B2AsSb in R3m (+3% uniaxial strain along [0001]) was studied in r2SCAN, where its average volume per atom equals 16.3 Å^3/atom.

Within PBEsol, TiW2N3 in P-6m2 is found to have an average volume per atom of 9.8 Å^3/atom.

Within PBEsol, gray tin (tin) is found to have an average volume per atom of 35.0 Å^3/atom. When Sn (Fd-3m) is measured, the volume is 34.19 Å³/atom (diffraction).

Within PBEsol, C15 Rh2Lu in Fd-3m, No. 227 is found to have an average volume per atom of 16.7 Å^3/atom. Experimentally, Rh2Lu (Fd-3m) has a volume of 17.04 Å³/atom (diffraction).

indium antimonide (InSb) was studied in PBE, where its average volume per atom equals 37.0 Å^3/atom. In experiments on it, the volume is 33.98 Å³/atom (diffraction).

Within PBE, B1 lead selenide (+3.6% uniaxial deformation along [001]) is found to have an average volume per atom of 30.8 Å^3/atom. Experiment gives unstrained PbSe (Fm-3m) a volume of 28.71 Å³/atom (diffraction).

Within r2SCAN, orthorhombic TiWN in Pmn21, No. 31 is found to have an average volume per atom of 12.0 Å^3/atom.

tetragonal ZnMg2Te3 in I-4m2, No. 119 was studied in LAK, where its average volume per atom equals 33.2 Å^3/atom.

Within PBEsol, rock-salt calcium sulfide in Fm-3m, No. 225 (biaxially strained by +0.75% in the (001) plane) is found to have an average volume per atom of 22.6 Å^3/atom. As measured, unstrained CaS (Fm-3m) has a volume of 23.03 Å³/atom (diffraction).

Within LDA, wurtzite SiGe is found to have an average volume per atom of 20.9 Å^3/atom.

Within PBEsol, ZrTiC in R3m is found to have an average volume per atom of 14.7 Å^3/atom.

Within r2SCAN, tetragonal MoWGe2Si2 in P4/mmm, No. 123 is found to have an average volume per atom of 14.2 Å^3/atom.

Within PET-OMAD-S (machine-learned potential), orthorhombic Al3P2N in Cmc21, No. 36 is found to have an average volume per atom of 16.3 Å^3/atom.

cubic Ba3K in Fm-3m, No. 225 was studied in LDA, where its average volume per atom equals 55.9 Å^3/atom.

trigonal IrRu2 in P-3m1, No. 164 was studied in PBEsol, where its average volume per atom equals 13.6 Å^3/atom.

Within revPBE, tetragonal NbSiC in P4/nmm, No. 129 is found to have an average volume per atom of 12.1 Å^3/atom.

Within PBE, rock-salt hafnium carbide is found to have an average volume per atom of 12.5 Å^3/atom.

Within LDA, cubic barium fluoride in Fm-3m, No. 225 is found to have an average volume per atom of 18.5 Å^3/atom. Measurements on it find a volume of 19.86 Å³/atom (diffraction).

Within PET-OMAD-S (machine-learned potential), B2 ruthenium aluminide in Pm-3m, No. 221 (under 3 GPa) is found to have an average volume per atom of 13.0 Å^3/atom. Experimentally, RuAl (Pm-3m) at ambient pressure has a volume of 13.39 Å³/atom (diffraction).

Within LDA, half-Heusler FeVSb (under 4 GPa) is found to have an average volume per atom of 15.0 Å^3/atom.

cubic carbon (C) in Fd-3m, No. 227 (under 12 GPa) was studied in PBE, where its average volume per atom equals 5.5 Å^3/atom. As measured, C (Fd-3m) at ambient pressure has a volume of 5.67 Å³/atom (313 K, diffraction).

Within PBEsol, cubic zinc oxide (ZnO) in F-43m, No. 216 (biaxially strained by +1.2% in the (001) plane) is found to have an average volume per atom of 11.9 Å^3/atom. In the lab, unstrained ZnO (P63mc) shows a volume of 11.90 Å³/atom (293 K, diffraction).

antifluorite sodium selenide (biaxially strained by +1% in the (111) plane) was studied in PET-OMAD-S (machine-learned potential), where its average volume per atom equals 26.3 Å^3/atom. As measured, unstrained Na2Se (Fm-3m) has a volume of 26.31 Å³/atom (diffraction).

zinc selenide (ZnSe) (biaxially strained by +1% in the (110) plane) was studied in WC, where its average volume per atom equals 22.6 Å^3/atom. Experimentally, unstrained ZnSe (F-43m) has a volume of 22.55 Å³/atom (diffraction).